rock-salt NaCl [Fm-3m] by PET-OMat-S (machine-learned potential) => VRH shear modulus G 14.73 GPa, Hill-averaged Young's modulus 36.57 GPa, C11 46.78 GPa, C12 11.91 GPa, C44 13.16 GPa, polycrystalline Poisson's ratio ν (Hill average) 0.241; vs expt.: shear modulus = 15.3 GPa (halite), Young's modulus = 40 GPa (polycrystal, hot forged), C11 = 49.36 GPa (NaCl structure, single crystal, 298 K, adiabatic, ultrasonic), C12 = 11.23 GPa (4.2 K), C44 = 12.65 GPa (NaCl structure, single crystal, 298 K, adiabatic, ultrasonic), Poisson's ratio = 0.25 (cubic, polycrystal, 293 K)
InSb (110), film 9.4 angstroms in thickness by DFT (r2SCAN) => IP 4.8 eV; vs expt.: ionisation energy = 4.77 eV (single crystal, (110) face, photoelectric threshold)
ordered W₀.₂₅Mo₀.₇₅S₂ [Cm] by DFT (PBE) => calculated band gap Eg 0.8 eV
Mg₃Zn₄O₇ [R3m], neutral missing Mg atom (site 2 of 3), supercell size: 42 atoms by DFT (PBE) => mean radial shift ⟨Δr⟩ of the defect's first neighbours (negative if inward) 0.327 Å, largest displacement magnitude among host-lattice atoms 0.331 Å
AuIn₄ [C2/m] by rSCAN => electronic density of states near the Fermi level (within about 0.2 eV) 0.373 states/eV per atom
beta-ZrSi (001) [Cmcm], film 13.1 angstroms in thickness by DFT-LDA => work function Φ 3.9 eV
AlN, (110) film, about 11 Å thick by hybrid DFT (HSE06) => calculated band gap Eg 3.8 eV
InAs, (110)-oriented slab, approximately 13 Å thick, with Sb on the outermost As sites by PBE0@PBE => IP 5.2 eV
CaAl₂PbSi [P3m1] by DFT (PBE) => a-axis lattice constant 4.341 Å, lattice parameter c 7.482 Å, crystal density 4.478 g/cc, average nearest-neighbour interatomic distance 2.698 Å, minimum distance between any two atoms 2.536 Å
BaZnAsF [P4/nmm], neutral missing Zn atom, supercell size: 32 atoms by DFT (r2SCAN) => mean radial shift ⟨Δr⟩ of the defect's first neighbours (negative if inward) -0.006 Å, largest displacement magnitude among host-lattice atoms 0.096 Å
ordered Ga₀.₅Al₁.₅O₃ [Pm], neutral native Ga interstitial, 30-atom simulation cell, with respect to the elemental phases by WC (remark: doubtful: it includes the strain energy of another functional's geometry) => energy of formation 6.8 eV
As [Cmce] by PBE+D3(BJ) => electronic density of states near the Fermi level (within about 0.2 eV) 0.077 states/eV per atom
Ni₃Zn₂Ga [P4/mmm] by DFT (PBE) => volume per atom 12 Å^3/atom
PbSnF₄ [C222₁], Sb on the Sn site, on 1 of 4 sublattice sites by MACE-MPA-0 (machine-learned potential) => substitutional energy 1.0 eV
Y₂O₃ [R-3c], La on the Y site, on 1 of 12 sublattice sites by WC (remark: doubtful: it includes the strain energy of another functional's geometry) => substitutional energy 0.7 eV
AgInTe₂ [R-3m], neutral Te on the In site, supercell size: 28 atoms by optB88-vdW => electronic density of states near the Fermi level (within about 0.4 eV) 0.443 states/eV per atom
FePt₂Ni (110) [P4/mmm], film 3.8 angstroms in thickness by DFT (PBE) => net magnetic moment μ 1.2 μ_B/atom
VC (11-20) [P-6m2], film 5.6 angstroms in thickness by DFT (PBEsol) (remark: doubtful) => electronic density of states near the Fermi level (within about 0.2 eV) 0.591 states/eV per atom
In₂AlP₃ (010) [Cc], film 7.0 angstroms in thickness by DFT-LDA => EA 4.0 eV
ordered Sn₀.₅Ge₀.₅Se [P2₁/m] by GLLB-SC => calculated band gap Eg 1.1 eV
InGaSSe, sheet by hybrid DFT (HSE06) => calculated band gap Eg 2.9 eV
ordered Hf₀.₅Zr₀.₅Si₂ [Pmma] by DFT (PBE) => volume per atom 17 Å^3/atom
ZrB12 [Fm-3m], (001) surface, 7.4 Å film by DFT (PBEsol) => average nearest-neighbour interatomic distance 1.744 Å, distance between the top and bottom atomic planes of the slab 6.090 Å, minimum distance between any two atoms 1.648 Å
Sn₂CGe (11-20) [P3m1], film 3.9 angstroms in thickness by DFT (PBE) => average nearest-neighbour interatomic distance 2.219 Å, distance between the top and bottom atomic planes of the slab 3.311 Å, minimum distance between any two atoms 2.069 Å
ordered Sc₀.₈Al₀.₂N [C2/m] by optB88-vdW => calculated band gap Eg 0.2 eV
orthorhombic Ni₂Si, neutral Ni on the Si site, supercell size: 24 atoms by DFT (PBEsol) => electronic density of states near the Fermi level (within about 0.4 eV) 0.565 states/eV per atom
ordered TaAs₀.₇₅P₀.₂₅ [C2], Ge on the As site (site 2 of 2), on 1 of 12 sublattice sites by DFT (PBE) (remark: doubtful) => calculated energy gap between occupied and unoccupied states 0.000 eV
Bi₃SbTe₆ [Cm], isolated sheet, 3 monolayers by HSE06@PBE (remark: doubtful) => EA 4.3 eV
Li₂GaPTe (110) [P4/mmm], film 10.1 angstroms in thickness by r2SCAN+D3(BJ) (remark: doubtful: it includes the strain energy of another functional's geometry) => γ_surf 0.4 J m-2
In₃NPAs (11-20) [P3m1], film 7.9 angstroms in thickness by DFT (PBEsol) => calculated band gap Eg 0.6 eV
HfSnO₄ (001) [P2/c], film 7.9 angstroms in thickness by PBE+rVV10L => calculated band gap Eg 2.1 eV
CoPtSi4 [P4/mmm], (101) surface, 6.4 Å film by DFT (PBE) => γ_surf 1.0 J m-2